Calculated properties

- trigonal ordered Ba<sub>0.5</sub>Sr<sub>0.5</sub>O (P-3m1): DFT-PBEsol volume 18.2 Å3/atom
- LaCdPS (R-3m): vdW-DF volume 26.6 Å3/atom
- monoclinic AuCaGeNaS<sub>4</sub> (C2): DFT-PBEsol volume 22.9 Å3/atom
- orthorhombic Mg<sub>2</sub>N<sub>4</sub>SiTi (Pmc2<sub>1</sub>): DFT-HSE06 volume 11.3 Å3/atom
- rhombohedral ordered Mg<sub>0.2</sub>Hg<sub>0.4</sub>Zn<sub>0.4</sub>Te (R3m), R3m-type order, 43% pairs of dissimilar atoms: DFT-PBEsol volume 31.6 Å3/atom
- Ba6MgCu (I4/mmm): r2SCAN+SOC volume 50.5 Å3/atom
- orthorhombic As<sub>3</sub>B<sub>2</sub>In<sub>2</sub>N (Amm2), external pressure of 9 GPa: DFT-r2SCAN volume 15.8 Å3/atom
- hexagonal intermetallic NbWMo<sub>2</sub>Co<sub>12</sub> (P-6m2): PET-OMat-S (machine-learned potential) volume 11.6 Å3/atom
- monoclinic AsB<sub>6</sub>P<sub>5</sub> (Cm): PET-MAD-S 1.6 (machine-learned potential) volume 12.0 Å3/atom
- Sn3S2Te4 (P3m1): rev-vdW-DF2 volume 28.3 Å3/atom
- orthorhombic Fr<sub>9</sub>P<sub>2</sub>Sb (Immm): DFT-PBEsol volume 44.9 Å3/atom
- triclinic As<sub>2</sub>Cd<sub>2</sub>PbSb<sub>2</sub>Sn (P1): DFT-PBEsol volume 31.5 Å3/atom
- Li2Ti3VO8 (P4332): PET-OMat-S (machine-learned potential) (remark: not the ground state) volume 10.9 Å3/atom
- monoclinic intermetallic Ru<sub>5</sub>Rh (C2/m), +1.2% (001) biaxial strain: DFT-PBEsol volume 13.5 Å3/atom
- trigonal PtS<sub>3</sub>SeV (P3m1), (10-10)-layered antiferromagnetic order: r2SCAN+D3(BJ) volume 19.2 Å3/atom
- monoclinic Cd<sub>3</sub>SSe<sub>2</sub> (Pm): DFT-r2SCAN volume 27.7 Å3/atom
- orthorhombic Ca<sub>2</sub>Ge<sub>3</sub>LaPdPt<sub>2</sub> (Amm2): optPBE-vdW volume 20.9 Å3/atom
- rhombohedral ordered In<sub>0.375</sub>Ga<sub>0.625</sub>As (R3m): DFT-PBEsol volume 24.8 Å3/atom
- mu-Co<sub>7</sub>Nb<sub>6</sub> (R-3m), external pressure of 5 GPa: PET-OMat-S (machine-learned potential) volume 13.4 Å3/atom
- PbCd2HgSe4 (Fmm2): DFT-r2SCAN volume 31.6 Å3/atom
- monoclinic intermetallic AgCuZn<sub>4</sub> (C2/m), -4.5% (100) biaxial strain: DFT-r2SCAN volume 13.7 Å3/atom
- SnPbSi4CGe5 (R3), +1.6% biaxial strain in the (0001) plane: DFT-r2SCAN volume 22.0 Å3/atom
- Sc3Hf2TaIr6 (Cmmm): BEEF-vdW volume 17.1 Å3/atom
- rhombohedral yttrium scandium oxide Y<sub>3</sub>ScO<sub>6</sub> (R3), [0001] axis strained uniaxially by -1.6%: DFT-PBEsol volume 13.4 Å3/atom
- monoclinic Mo<sub>2</sub>S<sub>2</sub>Se<sub>4</sub>W (Cm), -2.4% (001) biaxial strain: r2SCAN+D3(BJ) volume 19.1 Å3/atom
- tetragonal intermetallic TiPt<sub>2</sub>Al (P4/mmm): PET-MAD-S 1.6 (machine-learned potential) volume 14.8 Å3/atom
- monoclinic ordered Sr<sub>0.5</sub>Ba<sub>0.5</sub>O<sub>2</sub> (C2/m): MACE-MPA-0 (machine-learned potential) volume 16.1 Å3/atom
- rhombohedral intermetallic Zr<sub>2</sub>IrRu<sub>3</sub> (R-3m): DFT-r2SCAN volume 16.5 Å3/atom
- orthorhombic chromium diarsenide (Pnn2), external pressure of 5 GPa: DFT-r2SCAN volume 16.9 Å3/atom
- B19 PdTi (Pmma): DFT (LDA) volume 14.7 Å3/atom [experiment: PdTi (Pm-3m): volume 16.08 Å³/atom (diffraction)]
- orthorhombic ordered Ta<sub>1.5</sub>Nb<sub>0.5</sub>WCo (Pmm2): r2SCAN+rVV10 (remark: doubtful: a missing or small moment may come from starting with too little spin, or none) volume 15.4 Å3/atom
- trigonal zirconium tin sulfide ZrSn<sub>2</sub>S<sub>6</sub> (P-31m): rev-vdW-DF2 volume 23.3 Å3/atom